First-principles data

Within DFT-PBEsol, O3-NaO2Sc (4 GPa) is found to have a unit-cell parameter a of 3.115 angstrom, a lattice parameter c of 15.92 angstrom, a mass density of 3.722 g/cm3, a nearest-neighbor distance averaged over all atoms of 2.174 angstrom, a minimum distance from Na to its nearest neighbors of 2.378 angstrom and a longest Na bond length in the first coordination shell of 2.378 angstrom. In experiments on NaO2Sc (R-3m) at ambient pressure, a = 3.166, c = 16.27 Å (diffraction). Within DFT-PBEsol, HgNa2O2 (space group I4/mmm) is found to have a unit-cell parameter a of 3.407 angstrom, a lattice parameter c of 13.30 angstrom, a mass density of 5.992 g/cm3 and a nearest-neighbor distance averaged over all atoms of 2.119 angstrom. In experiments on it, a = 3.413, c = 13.3 Å (diffraction). Within DFT-PBEsol, AsIn4P3 (space group R3m) is found to have a unit-cell parameter a of 4.194 angstrom, a lattice parameter c of 41.10 angstrom, a mass density of 4.990 g/cm3 and a nearest-neighbor distance averaged over all atoms of 2.555 angstrom. Within DFT-PBEsol, LiS2Sc (space group R-3m) is found to have a unit-cell parameter a of 3.650 angstrom, a lattice parameter c of 18.03 angstrom, a mass density of 2.779 g/cm3, a nearest-neighbor distance averaged over all atoms of 2.574 angstrom, a minimum distance from Li to its nearest neighbors of 2.618 angstrom and a longest Li bond length in the first coordination shell of 2.618 angstrom. In experiments on LiS2Sc (R-3m), a = 3.687 Å (powder diffraction). AsB2N (space group P-4m2) (under biaxial strain of -1% in the (001) plane) was studied in DFT-r2SCAN, where its unit-cell parameter a equals 2.961 angstrom, its lattice parameter c equals 4.298 angstrom, its mass density equals 4.870 g/cm3, its nearest-neighbor distance averaged over all atoms equals 1.773 angstrom, its minimum distance from As to its nearest neighbors equals 1.971 angstrom and its longest As bond length in the first coordination shell equals 1.971 angstrom. Within DFT-PBEsol, AlB2-type titanium diboride is found to have a unit-cell parameter a of 3.018 angstrom, a lattice parameter c of 3.186 angstrom, a mass density of 4.592 g/cm3, a nearest-neighbor distance averaged over all atoms of 1.948 angstrom and an average nearest-neighbor distance around Ti (CN = 12) of 2.361 angstrom. Measurements on it find a = 3.028 Å (hexagonal) and a density of 4.45 g/cm³ (ceramic). Within DFT-PBEsol, gallium mononitride (GaN) (under biaxial strain of +0.75% in the (0001) plane) is found to have a unit-cell parameter a of 3.207 angstrom, a lattice parameter c of 5.166 angstrom, a mass density of 6.045 g/cm3, a nearest-neighbor distance averaged over all atoms of 1.955 angstrom, a minimum distance from N to its nearest neighbors of 1.955 angstrom and a longest N bond length in the first coordination shell of 1.955 angstrom. Measurements on unstrained GaN (hexagonal, P63mc) find a = 3.18, c = 5.166 Å. Measurements on unstrained GaN (wurtzite, P63mc) find a density of 6.1 g/cm³ (300 K). Within DFT-r2SCAN, C3Si2W (space group P3m1) is found to have a unit-cell parameter a of 3.095 angstrom, a lattice parameter c of 8.090 angstrom, a mass density of 6.830 g/cm3 and a nearest-neighbor distance averaged over all atoms of 1.910 angstrom. zinc-blende ZnO was studied in DFT-PBEsol, where its unit-cell parameter a equals 4.551 angstrom, its mass density equals 5.736 g/cm3, its nearest-neighbor distance averaged over all atoms equals 1.971 angstrom, its minimum distance from Zn to its nearest neighbors equals 1.971 angstrom and its longest Zn bond length in the first coordination shell equals 1.971 angstrom. In the lab, it shows a = 4.47 Å (zinc-blende). In the lab, ZnO (P63mc) shows a density of 5.6 g/cm³ (pigment). LiC (space group Immm) (at 8 GPa) was studied in DFT-r2SCAN, where its unit-cell parameter a equals 3.385 angstrom, its unit-cell parameter b equals 4.674 angstrom, its lattice parameter c equals 5.065 angstrom, its mass density equals 1.571 g/cm3, its nearest-neighbor distance averaged over all atoms equals 1.672 angstrom and its minimum distance from C to its nearest neighbors equals 1.245 angstrom. When LiC (Immm) is measured, a = 3.656, b = 4.834, c = 5.442 Å (single crystal, powder X-ray diffraction, on the paper's own axes). When LiC (orthorhombic, Immm) at ambient pressure is measured, the density is 1.3 g/cm³. Within DFT-PBEsol, half-Heusler yttrium platinum antimonide (1.5 GPa) is found to have a unit-cell parameter a of 6.500 angstrom, a mass density of 9.812 g/cm3, a nearest-neighbor distance averaged over all atoms of 2.815 angstrom, a minimum distance from Y to its nearest neighbors of 2.815 angstrom, a longest Y bond length in the first coordination shell of 2.815 angstrom and a volume change of -1.294 %. Experiment gives YPtSb (F-43m) at ambient pressure a = 6.538 Å (polycrystal, powder X-ray diffraction at room temperature). hcp lutecium (uniaxial [0001] strain of -2%) was studied in DFT-PBEsol, where its unit-cell parameter a equals 3.455 angstrom, its lattice parameter c equals 5.241 angstrom, its mass density equals 10.72 g/cm3, its nearest-neighbor distance averaged over all atoms equals 3.294 angstrom, its minimum distance from Lu to its nearest neighbors equals 3.294 angstrom and its longest Lu bond length in the first coordination shell equals 3.455 angstrom. In experiments on unstrained Lu (hcp, P63/mmc), a = 3.503, c = 5.551 Å. In experiments on unstrained Lu (hexagonal, P63/mmc), the density is 9.84 g/cm³ (298 K). Within DFT-PBEsol, oldhamite (calcium monosulfide) is found to have a unit-cell parameter a of 5.639 angstrom, a mass density of 2.672 g/cm3, a nearest-neighbor distance averaged over all atoms of 2.820 angstrom and an average nearest-neighbor distance around S (CN = 6) of 2.820 angstrom. As measured, CaS (Fm-3m) has a = 5.69 Å (cubic) and a density of 2.602 g/cm³ (oldhamite, at STP). Within DFT-PBEsol, Cu2Mg (space group Fd-3m) is found to have a unit-cell parameter a of 6.942 angstrom, a mass density of 6.011 g/cm3 and a nearest-neighbor distance averaged over all atoms of 2.596 angstrom. In experiments on Cu2Mg (Fd-3m), a = 7.01 Å (Cu2Mg type (C15)) and the density is 5.7924 g/cm³ (single crystal, 200 K). LaNi2P2 (space group I4/mmm) was studied in DFT-PBEsol, where its unit-cell parameter a equals 3.961 angstrom, its lattice parameter c equals 9.503 angstrom, its mass density equals 7.089 g/cm3 and its nearest-neighbor distance averaged over all atoms equals 2.439 angstrom. Experimentally, it has a = 4.007, c = 9.632 Å (295 K, X-ray diffraction). Within DFT-PBEsol, CdPb3S4 (space group R-3m) is found to have a unit-cell parameter a of 4.087 angstrom, a lattice parameter c of 39.97 angstrom, a mass density of 7.428 g/cm3 and a nearest-neighbor distance averaged over all atoms of 2.864 angstrom. Within DFT-PBEsol, zinc-blende carborundum (10 GPa) is found to have a unit-cell parameter a of 4.296 angstrom, a mass density of 3.358 g/cm3, a nearest-neighbor distance averaged over all atoms of 1.860 angstrom, a minimum distance from Si to its nearest neighbors of 1.860 angstrom, a longest Si bond length in the first coordination shell of 1.860 angstrom and a volume change of -4.089 %. Measurements on SiC (3C, F-43m) at ambient pressure find a = 4.36 Å (300 K). Measurements on SiC (β, F-43m) at ambient pressure find a density of 3.16 g/cm³. Within DFT-PBEsol, Ca2N (space group R-3m) is found to have a unit-cell parameter a of 3.562 angstrom, a lattice parameter c of 19.03 angstrom, a mass density of 2.243 g/cm3 and a nearest-neighbor distance averaged over all atoms of 2.405 angstrom. Measurements on it find a = 3.62 Å. Within DFT-r2SCAN, 2H-elemental silicon (uniaxial [11-20] strain of +1%) is found to have a unit-cell parameter a of 3.832 angstrom, a lattice parameter c of 6.329 angstrom, a mass density of 2.304 g/cm3, a nearest-neighbor distance averaged over all atoms of 2.351 angstrom, a minimum distance from Si to its nearest neighbors of 2.351 angstrom and a longest Si bond length in the first coordination shell of 2.370 angstrom. Measurements on unstrained Si (Si(IV), hexagonal hP4, P63/mmc) find a = 3.8, c = 6.28 Å (293 K, metastable phase). Measurements on unstrained Si (phase not stated) find a density of 2.33 g/cm³ (77 K). Within DFT-PBEsol, rock-salt ZrC (space group Fm-3m) is found to have a unit-cell parameter a of 4.671 angstrom, a mass density of 6.727 g/cm3 and a nearest-neighbor distance averaged over all atoms of 2.336 angstrom. Experimentally, it has a = 4.696 Å (polycrystal, 97.3% dense, XRD with Si internal standard) and a density of 6.51 g/cm³ (cubic, NaCl-type, X-ray density). L21 MgNi2Sn was studied in DFT-PBEsol, where its unit-cell parameter a equals 6.092 angstrom, its mass density equals 7.648 g/cm3 and its nearest-neighbor distance averaged over all atoms equals 2.638 angstrom. In experiments on it, a = 6.1 Å (L2_1). Within DFT-PBEsol, SSeZn2 (space group P3m1) is found to have a unit-cell parameter a of 3.875 angstrom, a lattice parameter c of 6.370 angstrom, a mass density of 4.847 g/cm3, a nearest-neighbor distance averaged over all atoms of 2.348 angstrom, a minimum distance from Se to its nearest neighbors of 2.409 angstrom and a longest Se bond length in the first coordination shell of 2.443 angstrom. rhombohedral yttrium oxide fluoride (space group R-3m) was studied in DFT-PBEsol, where its unit-cell parameter a equals 3.773 angstrom, its lattice parameter c equals 18.81 angstrom, its mass density equals 5.322 g/cm3 and its nearest-neighbor distance averaged over all atoms equals 2.304 angstrom. Experiment gives YOF (R-3m) a = 3.82, c = 18.97 Å and a density of 5.23 g/cm³ (rhombohedral, powder, X-ray density, X-ray diffraction). GaAl2As3 (space group Imm2) was studied in DFT-PBEsol, where its unit-cell parameter a equals 4.016 angstrom, its unit-cell parameter b equals 12.04 angstrom, its lattice parameter c equals 5.673 angstrom, its mass density equals 4.218 g/cm3 and its nearest-neighbor distance averaged over all atoms equals 2.456 angstrom. gamma-CuI (space group F-43m) was studied in DFT-PBEsol, where its unit-cell parameter a equals 5.943 angstrom, its mass density equals 6.027 g/cm3, its nearest-neighbor distance averaged over all atoms equals 2.573 angstrom and its average nearest-neighbor distance around Cu (CN = 4) equals 2.573 angstrom. As measured, it has a = 6.043 Å (sphalerite, 298 K) and a density of 5.63 g/cm³ (298 K). Within DFT-r2SCAN, zircon-type LuVO4 (space group I41/amd) is found to have a unit-cell parameter a of 7.033 angstrom, a lattice parameter c of 6.230 angstrom, a mass density of 6.248 g/cm3 and a nearest-neighbor distance averaged over all atoms of 1.800 angstrom. In experiments on LuVO4 (I41/amd), a = 7.027, c = 6.231 Å (295 K, powder XRD) and the density is 6.23 g/cm³ (zircon type). Within DFT-PBEsol, boron nitride (BN) (space group F-43m) is found to have a unit-cell parameter a of 3.607 angstrom, a mass density of 3.511 g/cm3, a nearest-neighbor distance averaged over all atoms of 1.562 angstrom and an average nearest-neighbor distance around B (CN = 4) of 1.562 angstrom. When it is measured, a = 3.615 Å (zincblende, 298 K) and the density is 3.48 g/cm³ (cubic, theoretical full density). Within DFT-PBEsol, GaInN2 (space group P3m1) is found to have a unit-cell parameter a of 3.351 angstrom, a lattice parameter c of 5.493 angstrom, a mass density of 6.608 g/cm3, a nearest-neighbor distance averaged over all atoms of 1.993 angstrom, a minimum distance from N to its nearest neighbors of 1.925 angstrom and a longest N bond length in the first coordination shell of 2.166 angstrom. Within DFT-PBEsol, L12 Ga3Sc (space group Pm-3m) (under biaxial strain of -2.25% in the (111) plane) is found to have a unit-cell parameter a of 4.015 angstrom, a mass density of 6.526 g/cm3, a nearest-neighbor distance averaged over all atoms of 2.800 angstrom, a minimum distance from Sc to its nearest neighbors of 2.800 angstrom, a longest Sc bond length in the first coordination shell of 2.877 angstrom and an out-of-plane strain ε⊥ for the (111) orientation of 1.756 %. As measured, unstrained Ga3Sc (cubic AuCu3-type, Pm-3m) has a = 4.092 Å (powder X-ray diffraction). CoNbSn (space group F-43m) was studied in DFT-PBEsol, where its unit-cell parameter a equals 5.892 angstrom, its mass density equals 8.786 g/cm3 and its nearest-neighbor distance averaged over all atoms equals 2.551 angstrom. As measured, it has a = 5.956 Å and a density of 8.54 g/cm³ (MgAgAs type, X-ray density). delta-titanium(II) hydride (4 GPa) was studied in DFT-PBEsol, where its unit-cell parameter a equals 4.340 angstrom, its mass density equals 4.054 g/cm3, its nearest-neighbor distance averaged over all atoms equals 1.879 angstrom, its minimum distance from H to its nearest neighbors equals 1.879 angstrom, its longest H bond length in the first coordination shell equals 1.879 angstrom and its volume change equals -2.469 %. In experiments on TiH2 (cubic, Fm-3m) at ambient pressure, a = 4.475 Å (300 K). In experiments on TiH2 (fcc, Fm-3m) at ambient pressure, the density is 3.75 g/cm³. rutile iridium(IV) oxide (under biaxial strain of +1.2% in the (001) plane) was studied in DFT-PBEsol, where its unit-cell parameter a equals 4.525 angstrom, its lattice parameter c equals 3.129 angstrom, its mass density equals 11.62 g/cm3, its nearest-neighbor distance averaged over all atoms equals 1.967 angstrom, its minimum distance from Ir to its nearest neighbors equals 1.967 angstrom and its longest Ir bond length in the first coordination shell equals 1.992 angstrom. When unstrained IrO2 (P42/mnm) is measured, a = 4.497, c = 3.142 Å (powder X-ray diffraction). When unstrained IrO2 (tetragonal, P42/mnm) is measured, the density is 11.72 g/cm³.